aluminum(III) oxide (Al2O3) (space group R3m, No. 160) (under biaxial strain of -1.5% in the (0001) plane) was studied in vdW-DF3-opt2, where its mean atomic volume equals 9.0 Å^3/atom. In experiments on unstrained Al2O3 (R-3c), the volume is 8.47 Å³/atom (diffraction).
Ga2Ag2GeO6 (space group C2/m, No. 12) was studied in r²SCAN, where its mean atomic volume equals 12.6 Å^3/atom.
Li2TaBiO6 (space group R3) was studied in rev-vdW-DF2, where its E_f equals -2.13 eV per atom.
Within LDA, Cs2SiCl6 (space group Fm-3m, No. 225) is found to have an E_f of -1.82 eV per atom.
Bi2O2Se (space group I4/mmm) was studied in PET-OMAD-S (machine-learned potential), where its G_VRH equals 30.35 GPa, its E_Hill equals 81.26 GPa, its C11 equals 180.4 GPa, its C12 equals 63.35 GPa, its C13 equals 35.44 GPa and its C33 equals 139.1 GPa. When it is measured, the Young's modulus is 59.9 GPa.
Within HSE06, CoTiS2 (space group P-31m, No. 162) is found to have a magnetic moment per atom of 0.75 μB per atom.
Ni2Mo (space group Cmcm, No. 63) was studied in MACE-MPA-0 (machine-learned potential), where its mean atomic volume equals 12.5 Å^3/atom.
Tl4AgBr3I2 (space group C2/m) was studied in rev-vdW-DF2, where its hole effective mass mh* harmonically averaged over directions equals 0.894 m0.